Computed values

crystal; space group; system; functional; remark; result; measured
GeSiO4; P21/c; +1% uniaxial strain along [100], other dimensions held; DFT (PBEsol); -; theoretical direct gap Eg,dir 2.624 eV; -
Na2SnWO6; R-3, No. 148; +0.75% biaxial strain in the (0001) plane; DFT (PBEsol); -; theoretical direct gap Eg,dir 2.985 eV; -
CaGa2; P6_3/mmc, No. 194; +2% biaxial strain in the (0001) plane; optB88-vdW; -; "density of states within about 0.2 eV of the Fermi energy 0.134 states/eV per atom; strain energy per atom 6.188 meV/atom; average in-plane stress (tensile positive) 2.218 GPa"; -
ordered Ge0.25Si0.75; R3m, No. 160; -; PET-MAD-S 1.6 (machine-learned potential); -; E_f 0.00 eV atom⁻¹; -
In2AuP3; P3m1; -; PET-OMAD-S (machine-learned potential); -; atomic volume 23.6 Å³/atom; -
WMoCSi; Pmm2; -0.5% biaxial strain in the (100) plane; PET-OMAD-S (machine-learned potential); -; atomic volume 12.6 Å³/atom; -
GeBiSbTe4; -; sheet; DFT (PBEsol); doubtful; electron affinity 4.40 eV; -
HfGeSi4N8; I-4, No. 82; -1.5% biaxial strain in the (001) plane; PET-MAD-S 1.6 (machine-learned potential); -; "strain energy per atom 4.108 meV/atom; average in-plane stress (tensile positive) -4.060 GPa"; -
RuRhAl; I4mm; -; DFT (PBEsol); -; atomic volume 13.5 Å³/atom; -
ferroelectric LiNbO3; R3c; at 1.5 GPa; DFT (LDA); doubtful; electron effective mass m* 1.06 m_e; -
GaAlO3; Cm, No. 8; +3% biaxial strain in the (100) plane; DFT (PBEsol); -; theoretical band-gap energy 2.92 eV; GaAlO3 (alloy, R-3c): band gap 6.45 eV (film, XPS energy-loss onset)
γ-tin(IV) nitride; -; at 9 GPa; DFT (r2SCAN); -; electron effective mass m* 0.14 m_e; -
Pb3C2Ge; P3m1, No. 156; -; PET-MAD-S 1.6 (machine-learned potential); without LO-TO splitting; highest-frequency Γ mode without LO–TO splitting 467 cm⁻¹; -
selenium; Pmc2_1, No. 26; at 1.5 GPa; DFT (LDA); -; atomic volume 22.0 Å³/atom; Se (P21/c) at ambient pressure: volume 29.25 Å³/atom (150 K, diffraction)
ZrCr6Ga6; Immm, No. 71; -; DFT (PBE); -; E_f -0.12 eV atom⁻¹; -
pyrophanite (manganese(II) titanate); R-3, No. 148; -1% uniaxial strain along [0001]; DFT (PBEsol); -; strain averaged over the two transverse directions 0.261 %; -